First-principles data

GdGaO3 (gadolinium orthogallate) (space group R-3c)
functional: SevenNet-0 (machine-learned potential)
lowest optical phonon at the zone centre (negative if imaginary): -94.09 cm⁻¹

Y2ScInN4 (space group P2/m), -1.5% biaxial strain in the (010) plane, other dimensions held
functional: DFT-PBEsol
remark: doubtful
static dielectric constant: 55.1

BiScO3 (bismuth scandium oxide) (space group P4mm)
functional: DFT-PBEsol
formation energy: -2.34 eV per atom

tetragonal CaTiO3 (space group I4/mcm)
functional: DFT-PBEsol
remark: doubtful: it includes the strain energy of another functional's geometry
formation energy: -3.21 eV per atom
observed: CaTiO3 (perovskite, Pnma): formation enthalpy = -1658.5 kJ/mol (298 K)

zinc-blende gallium bismide (space group F-43m), -3% (110) biaxial strain, out-of-plane dimension fixed
functional: DFT-PBE
lowest optical phonon at the zone centre (negative if imaginary): 182.9 cm⁻¹

SrCaZrTiO6 (space group P4/n)
functional: rigid-ion Morse (force field)
energy relative to the I-4 order: 0.354 meV/atom

B2 NiAl (space group Pm-3m), at 12 GPa
functional: DFT-r2SCAN
volume: 11.0 Å³ per atom
observed: NiAl (Pm-3m) at ambient pressure: volume = 11.96 Å³/atom (diffraction)

In3Ga3As5Sb (space group Cm)
functional: PET-MAD-S 1.6 (machine-learned potential)
remark: without LO-TO splitting
highest zone-center phonon frequency: 250 cm⁻¹

Ga6P5As (space group Pmm2)
functional: HSE06@PBE
calculated smallest direct gap: 2.084 eV

Pb2HfNbO6 (space group P4/mmm), +6.75% shear strain between [110] and [001]
functional: DFT-PBE
density of states within about 0.2 eV of the Fermi level: 0.304 states/eV per atom
energy relative to the unstrained cell: 4.426 meV/atom
shear stress: 2.441 GPa

InGa2As2Sb (space group P3m1)
functional: DFT-PBEsol
volume: 26.5 Å³ per atom

tetragonal NbRu, under uniaxial strain of +1% in the [110] direction
functional: DFT-PBEsol
volume: 15.5 Å³ per atom
observed: unstrained NbRu (P4/mmm): volume = 15.21 Å³/atom (diffraction)

barium strontium zirconium oxide Ba2SrZr3O9 (space group Cmmm)
functional: DFT-PBE
mean electron effective mass: 0.47 electron masses

Zr2Mo2InTe8 (space group Imm2), +0.5% biaxial strain in the (001) plane
functional: DFT-PBE
lattice constant a: 7.854 Å
lattice constant b: 8.391 Å
lattice constant c: 11.52 Å
density: 6.607 g/cm³
mean distance to the nearest neighbour: 2.767 Å
shortest distance from Mo to its first shell of neighbours: 2.698 Å

TaSiC2 (space group P3m1)
functional: DFT-PBEsol
formation energy: 0.10 eV per atom

titanium platinum selenide TiPtSe4 (space group P2/m), at 4 GPa
functional: DFT (LDA)
volume: 19.3 Å³ per atom

CrCuSeTe (space group P3m1)
functional: MACE-MPA-0 (machine-learned potential)
lowest optical phonon at the zone centre (negative if imaginary): 43.58 cm⁻¹

LuFeBC (space group P4mm)
functional: DFT-PBEsol
calculated band gap: 0.00 eV

FeSi-type OsSi (space group P213), +2% biaxial strain in the (111) plane
functional: DFT-PBE
energy relative to the unstrained cell: 15.20 meV/atom
mean in-plane stress, positive in tension: 8.618 GPa

TiAsCl (space group P3m1), +1% (0001) biaxial strain, out-of-plane dimension fixed
functional: TASK
calculated smallest direct gap: 1.304 eV

Mn2OS (space group P-6m2), at 10 GPa
functional: AM05
density of states within about 0.2 eV of the Fermi level: 0.630 states/eV per atom
spin polarisation near the Fermi level: -50.80 %
largest spin moment on one atom: 2.232 μB

SrLaGaO4 (strontium lanthanum gallate) (space group I4mm), (100) biaxial strain, ε = -1.5%
functional: GW (G0W0@PBE)
calculated smallest direct gap: 5.447 eV

MgZnO2 (space group R-3m), -2.4% biaxial strain in the (0001) plane
functional: revPBE
volume: 9.8 Å³ per atom

tungsten titanium vanadium oxide W2TiVO8 (space group Immm)
functional: DFT-r2SCAN
remark: not the ground state
calculated band gap: 0.00 eV